Computed values

crystal  symmetry  system  functional  remark  result  measured
Sc2SbS  R-3m  -  DFT (r2SCAN)  -  heat of formation -1.6 eV/atom  -
NaVF$_{4}$  P2$_{1}$/c, no. 14  (001) surface, 11.0 Å thick film  HISS  -  calculated band-gap energy 4.6 eV  -
La6NiSn2  Fm-3m  -  HISS  -  D(E) averaged from about 0.4 eV below to about 0.4 eV above E$_{F}$ 0.828 states/eV per atom  -
CrGaSe$_{3}$  P2$_{1}$/m, no. 11  -  r2SCAN+rVV10  -  mean atomic volume 23 Å³ per atom  CrGaSe3 (Pnma): volume 23.41 Å³/atom (diffraction)
SrPbCrReO$_{6}$  F$\bar{4}$3m, no. 216  -  DFT (PBEsol)  doubtful  mass per unit volume 8.820 g/cm³; average nearest-neighbour interatomic distance 2.105 Å; a-axis lattice constant 7.795 Å; average distance between Sr and its 12 nearest neighbours 2.756 Å; average distance between Pb and its 12 nearest neighbours 2.756 Å  -
ZrRh$_{3}$B  Pm$\bar{3}$m, no. 221  Au$_\text{Rh}$, 1 out of 24  TM  doubtful: it includes the strain energy of another functional's geometry  energy of substitution 2.5 eV  -
Fe$_{2}$CoB$_{2}$  P4/mbm, no. 127  (101) surface, 7.6 Å thick film  BEEF-vdW  -  magnetic moment per atom 0.9 μB per atom  -
Tl$_{3}$OAt  P6$_{3}$/mmc, no. 194  -  PET-MAD-S 1.6 (machine-learned potential)  -  Hill shear modulus 11.27 GPa; Young's modulus (Voigt–Reuss–Hill average) 27.79 GPa; c$_{11}$ 30.29 GPa; c$_{12}$ 11.09 GPa; c$_{13}$ 6.79 GPa; c$_{33}$ 47.73 GPa  -
La3YBi2Sb2  Cmmm  -  DFT (r2SCAN)  -  average distance between Bi and its 6 nearest neighbours 3.263 Å  -
Au$_{5}$In$_{2}$  C2/c, no. 15  (001) surface, 3.8 Å thick film  DFT (PBEsol)  -  electron work function 3.8 eV  -
TaMnPt$_{2}$  P4/mmm, no. 123  neutral V$_\text{Ta}$, 32-atom simulation cell  PBEsol+DMFT  -  long-time d-shell moment in the paramagnet (maximum over sites) 3.285 μ_B; maximum equal-time d-shell moment 3.509 μ_B  -
MnNi3S4  P-43m  Cr substituting for Mn, 1 in 4  hybrid DFT (HSE06)  doubtful: it includes the strain energy of another functional's geometry  energy of substitution -1.0 eV  -
ScNiSn  F$\bar{4}$3m, no. 216  -  vdW-DF-cx  doubtful: it includes the strain energy of another functional's geometry  heat of formation -0.7 eV/atom  -
K$_{2}$PbSeTe  P2$_{1}$/m, no. 11  (010) surface, 13.5 Å thick film  HSEsol  -  calculated band-gap energy 1.8 eV  -
YAP (yttrium monoaluminate)  -  Ge$_\text{Al}$, 1 out of 8  TASK  -  net spin magnetisation per cell 1 μ_B; largest atomic spin magnetic moment 0.477 μ_B  -
Mg$_{2}$Pt  I4/mcm, no. 140  (101) surface, 18.9 Å thick film  HSE12s  doubtful  D(E) averaged from about 0.2 eV below to about 0.2 eV above E$_{F}$ 0.293 states/eV per atom  -